Ni3CoSi8 in Pmmm, Vac_Ni (q = 0) defect (site 1 of 2), 24 atoms/cell
functional: r2SCAN
electronic DOS in a window of about ±0.4 eV centered on the Fermi energy: 0.213 states/eV per atom

ordered Ga0.6Al0.4Sb in Imm2, (100) slab, 4.3 Å thick layer
functional: PBE
VBM depth below vacuum: 4.73 eV

ordered AlAs0.5Sb0.5 in R3m, (11-20) slab, 12.7 Å thick layer
functional: PBE
E_surf: 0.55 J/m2

monoclinic zirconium dioxide in P21/c
functional: HSE06@PBE
computed direct gap E_g,dir: 5.661 eV
experimental value: smallest direct gap 5.3 eV (monoclinic, electron energy loss spectroscopy)

Mo4Se7S in R3m, sheet, 2 layers
functional: r2SCAN+D3(BJ)
mean nearest-neighbour (NN) spacing: 2.484 angstrom
z_max − z_min of the atomic positions: 9.849 angstrom
average interlayer spacing: 6.489 angstrom

zinc blende indium arsenide in F-43m
functional: revPBE
volume per atom: 30.3 A^3/atom
experimental value: volume 27.79 Å³/atom (diffraction)

ordered Ta0.5Nb0.5As0.5P0.5 in Pc, (010) slab, 4.8 Å thick layer
functional: RPBE
remark: doubtful: it includes the strain energy of another functional's geometry
E_surf: 1.46 J/m2

ordered Mg0.5Cd0.125Hg0.125Zn0.25S in Cm
functional: PBEsol
volumetric mass density: 3.718 g/cm3
mean nearest-neighbour (NN) spacing: 2.393 angstrom
lattice parameter a: 13.75 angstrom
b-axis length: 7.946 angstrom
c-axis lattice parameter: 7.942 angstrom
β (conventional cell): 124.8 degrees

ordered W0.5Mo0.5S2 in Pmma, Re_Mo defect, 1-in-4 replacement
functional: PBE+D3(BJ)
substitution energy E_sub: 1.92 eV

ordered LiTa0.5Nb0.5O3 in R3, Pd_Li defect (site 2 of 2), 1-in-8 replacement
functional: PBEsol
lattice parameter a: 5.167 angstrom
c-axis lattice parameter: 13.87 angstrom
average distance from the impurity site to the 6 nearest atoms: 2.304 angstrom
relative change in mean atomic volume: 1.898 %

Si2CGe in Pmn21, (100) slab, 8.1 Å thick layer
functional: PBEsol
electron affinity (EA): 4.66 eV

Ga3AsSb2 in Imm2, (100) surface, 8.6 Å film
functional: PET-MAD-S 1.6 (machine-learned potential)
E_surf: 0.58 J/m2

nickel dioxide (NiO2), 2D slab, -1.5% in-plane biaxial strain
functional: HSE06
VBM depth below vacuum: 9.93 eV

ordered Hf0.6Zr0.4N in C2/m, O_N defect (next to 6 Hf), 1-in-15 replacement
functional: revPBE
remark: doubtful: it includes the strain energy of another functional's geometry
substitution energy E_sub: -0.71 eV

Ga5AlP2As4 in P1
functional: PET-OMat-S (machine-learned potential)
volume per atom: 22.7 A^3/atom

HgKSb in P-6m2
functional: HSE06
computed band gap: 0.00 eV
experimental value: HgKSb (P63/mmc): band gap 0.2 eV (roughly, an indirect gap, at 10 K, by angle-resolved photoemission, on a single crystal)